First-principles data

InF3 (space group R-3c, No. 167), based on the r2SCAN crystal structure / G0W0 from HSE06 / computed band gap E_g 9.06 eV [measured: band gap 8.2 eV]
CaZn2N2 (space group P-3m1, No. 164) / revPBE / computed band gap E_g 0.57 eV [measured: band gap 1.8 eV (trigonal P-3m1, powder, 300 K, diffuse reflectance)]
CsCl-type CsBr / HSE06+D3 / computed band gap E_g 5.86 eV [measured: band gap 7.3 eV]
Bi2CdS4 (space group C2/m, No. 12), geometry: r2SCAN-rVV10 / DD-r²SCANH with spin-orbit coupling / computed band gap E_g 1.60 eV
spinel CdCr2O4, using the r2SCAN+U-optimized structure / G0W0 from r²SCAN (remark: by VASP) / computed band gap E_g 3.04 eV
PbFCl-type BiOBr, geometry: r2SCAN-rVV10 / QSGW / computed band gap E_g 4.05 eV [measured: band gap 2.87 eV]
ThOTe (space group P4/nmm, No. 129) / MS2 / computed band gap E_g 0.16 eV [measured: optical gap 1.45 eV (at an unstated temperature, by optical absorption, on a single crystal)]
In(OH)3 (space group R-3, No. 148), based on the r2SCAN crystal structure / G0W0 from r²SCAN, plus r²SCAN's shift by spin-orbit coupling / computed band gap E_g 5.64 eV [measured: In(OH)3 (cubic, Im-3): band gap 4.99 eV (powder, UV-vis diffuse reflectance)]
CeVO4 (space group I4_1/amd, No. 141) / r²SCANh / computed band gap E_g 1.24 eV [measured: band gap 1.8 eV (powder, diffuse reflectance)]
EuCdGeSe4 (space group Ama2, No. 40), geometry: r2SCAN-rVV10 / HSE / computed band gap E_g 1.57 eV [measured: band gap 2.25 eV]
melilite-type Sr2MgSi2O7, based on the r2SCAN crystal structure / an optimally tuned hybrid with spin-orbit coupling / computed band gap E_g 8.17 eV [measured: optical gap 7.29 eV (powder, 10 K, host exciton peak in synchrotron VUV excitation spectrum)]
Pb3O4 (space group P42/mbc) / HSEsol / computed band gap E_g 2.16 eV [measured: band gap 2.14 eV (red lead)]
FeSi-type RuGe / r²SCAN0 / computed band gap E_g 1.36 eV [measured: band gap 0.15 eV (B20 cubic, ceramic, electrical resistivity)]
KB3O5 (space group P21/c) / HSE / computed band gap E_g 6.92 eV
lawrencite (FeCl2) (space group R-3m, No. 166) / r²SCANh / computed band gap E_g 2.47 eV
Cd2SnO4 (space group Pbam, No. 55) / HSEsol / computed band gap E_g 2.10 eV
Ba3P3O10Cl (space group Pca2_1, No. 29) / vdW-DF3-opt2 / computed band gap E_g 5.22 eV
marcasite-type OsP2 / LAK / computed band gap E_g 0.96 eV [measured: band gap 1.13 eV (powder, 298 K, diffuse reflectance)]
ilmenite NiTiO3 (space group R-3, No. 148), using the r2SCAN+U-optimized structure / HSE / computed band gap E_g 4.29 eV
CaI2 (space group P-3m1, No. 164) / r²SCAN0 / computed band gap E_g 5.79 eV [measured: band gap 6.0 eV]
LiNiPO4 (space group Pnma) / r²SCANh / computed band gap E_g 4.81 eV [measured: optical gap 5.1 eV (powder, main absorption edge in diffuse reflectance)]
K2Mg(CO3)2 (space group R-3m) / RPBE / computed band gap E_g 4.18 eV
rock-salt LiBr (space group Fm-3m, No. 225), based on the r2SCAN crystal structure / r²SCANh / computed band gap E_g 6.49 eV [measured: band gap 7.6 eV (rock salt, mostly low-temperature values)]
ZrSeS (space group P3m1, No. 156) / r²SCAN+D4 / computed band gap E_g 0.96 eV [measured: ZrSeS (P-3m1): band gap 1.46 eV (single crystal, n-type, approximate)]
KIn(TeO3)2 (space group Pnma, No. 62), based on the r2SCAN crystal structure / LC-ωPBE / computed band gap E_g 9.15 eV
Ba4Ga4SnSe12 (space group P-421c) / r²SCAN+D3 / computed band gap E_g 1.96 eV [measured: band gap 2.16 eV (tetragonal)]
pyrite-type ZnS2, based on the r2SCAN crystal structure / DD-RSH-CAM with spin-orbit coupling / computed band gap E_g 2.80 eV [measured: band gap 2.7 eV]
ThOS (space group P4/nmm, No. 129) / r²SCAN+rVV10, corrected for spin-orbit coupling / computed band gap E_g 1.34 eV [measured: band gap 2.22 eV (single crystal, single-crystal optical absorption)]
MgO (space group Fm-3m), on the r2SCAN structure / G0W0 from PBE / computed band gap E_g 7.63 eV [measured: band gap 7.8 eV (magnesia)]
half-Heusler LiCdP / GGA-PBEsol / computed band gap E_g 0.66 eV [measured: band gap 1.3 eV (half-Heusler)]
BaMn2Sb2 (space group I4/mmm) / vdW-DF-cx / computed band gap E_g 0.07 eV [measured: band gap 0.41 eV (tetragonal ThCr2Si2-type, four-probe electrical resistivity)]
tetragonal scheelite BiVO4 (space group I4_1/a, No. 88), based on the r2SCAN crystal structure / HISS / computed band gap E_g 3.79 eV